DFT results

When Zr6GaBi2 (space group P-62m, #189) is calculated with r²SCAN+SOC, the density of states within about 0.4 eV of the Fermi level is 0.426 states/eV per atom.
We ran GAM on Ti5WRu6(001) (space group Immm, #71) (d_slab = 12.9 Å) and found that its density of states within about 0.2 eV of the Fermi level is 0.651 states/eV per atom.
When InGa7Al2As2Sb8 (space group Pm) is calculated with LDA (remark: doubtful: it includes the strain energy of another functional's geometry), the energy of mixing from In4AlAsSb4 and Ga4AlAsSb4 in the R3m structure is 8.678 meV/atom.
We ran r2SCAN on a neutral Br vacancy in CsMnBr3 (space group P63/mmc) (30-atom cell) (remark: not the ground state) and found that its mean outward shift of the defect site's first shell of neighbours is 0.310 Å and its largest shift of a host atom is 0.313 Å.
When a silver substitutional on copper in CuWO3F2 (space group P21/m, #11) (1 out of 4) is calculated with r2SCAN, the lattice constant a is 3.689 Å, the lattice constant b is 9.683 Å, the lattice constant c is 5.276 Å, the mean distance from the doped site to its 4 nearest neighbours is 2.110 Å and the change in volume per atom is 1.652 %.
When a gold substitutional on copper in Y2Rh3Cu (space group R-3m, #166) (1 out of 4) is calculated with HSE06, the substitution energy is -0.3 eV.
We ran SevenNet-0 (machine-learned potential) on an indium substitutional on thallium in Li2Tl (space group Cmcm, #63) (1 out of 12) and found that its substitution energy is -0.2 eV.
When CaZr5N6 (space group C2/m) is calculated with r2SCAN, the formation energy is -1.9 eV per atom.
We ran WC on t-HfO2(100) (d_slab = 5.3 Å) (remark: doubtful: the cell's symmetry or starting geometry may have kept it from a lower structure) and found that its calculated smallest direct gap is 2.630 eV. Experiment gives bulk HfO2 (monoclinic, P21/c) a smallest direct gap of 5.61 eV (powder, 300 K, diffuse reflectance).
We ran r2SCAN on a nitrogen substitutional on carbon in a sheet of Sc4C2F3 (1 out of 8) (remark: doubtful) and found that its work function is 3.7 eV.
When Sc2ZrO(11-20) (space group P63/mmc, #194) (d_slab = 6.3 Å) is calculated with HSE06, the density of states within about 0.2 eV of the Fermi level is 0.622 states/eV per atom.
We ran PET-OMat-S (machine-learned potential) on a bismuth substitutional on germanium in Ti2PtNiGe2 (space group P-4m2, #115) (1 out of 8) and found that its substitution energy is 1.4 eV.
We ran PBEsol on the neutral oxygen interstitial in EuC2 (space group I4/mmm, #139) (24-atom simulation cell, C-rich chemical potentials) and found that its formation energy is -1.8 eV.
We ran WC on wolframite-type NiMoO4 (remark: not the ground state) and found that its largest spin moment on one atom is 1.499 μB. Measurements on NiMoO4 (C2/m) find an ordered moment of 1.62 μB (for Ni, 1.5 K, neutron powder diffraction).
We ran r²SCAN+SOC on WSi7GeC7 (space group Cm, #8) (near configuration) (remark: doubtful: it includes the strain energy of another functional's geometry) and found that its interaction energy of the pair (negative for attraction) is -1.274 eV.
When a chlorine substitutional on carbon (site 4 of 4) in Ta2TiC3 (space group P-3m1, #164) (1 out of 24) is calculated with r2SCAN, the lattice constant a is 3.147 Å, the lattice constant c is 15.49 Å, the mean distance from the doped site to its 6 nearest neighbours is 2.527 Å and the change in volume per atom is 2.367 %.
When Bi substituting for Sn (site 3 of 3) in Sn4S4Se3Te (space group Cm) (1 in 8) is calculated with HSE06, the calculated widest gap near the Fermi level is 0.551 eV and the calculated gap between filled and empty levels is 0.000 eV.
We ran HSE06 on neutral interstitial gallium in In2Ga3As5 (space group Cm, #8) (30 atoms per supercell, pure elements as reference) (remark: doubtful: it includes the strain energy of another functional's geometry) and found that its formation energy is 3.1 eV.
We ran r2SCAN on CoNi4Al3 (space group Cmmm, #65) (remark: doubtful: it includes the strain energy of another functional's geometry) and found that its formation energy is -0.5 eV per atom.
When a neutral missing manganese atom in CaIrO3-type MnGeO3 (simulation box of 30 atoms) is calculated with r²SCAN-L (remark: not the ground state), the calculated widest gap near the Fermi level is 1.090 eV and the calculated gap between filled and empty levels is 0.000 eV.
When Ta substituting for Cu in Cu2Al3 (space group P-3m1) (1 in 18) is calculated with HSE06, the density of states within about 0.4 eV of the Fermi level is 0.226 states/eV per atom.
We ran SevenNet-0 (machine-learned potential) on a cobalt substitutional on ruthenium (next to 5 As and 1 P) in Ru2As3P (space group Pm, #6) (1 out of 8) and found that its substitution energy is 0.3 eV.
We ran r2SCAN on Bi substituting for S in a sheet of Hf2TiS2Se4 (1 in 6) and found that its work function is 5.4 eV.
When Hf6NiGa2 (space group P-62m) is calculated with r2SCAN, the formation energy is -0.4 eV per atom.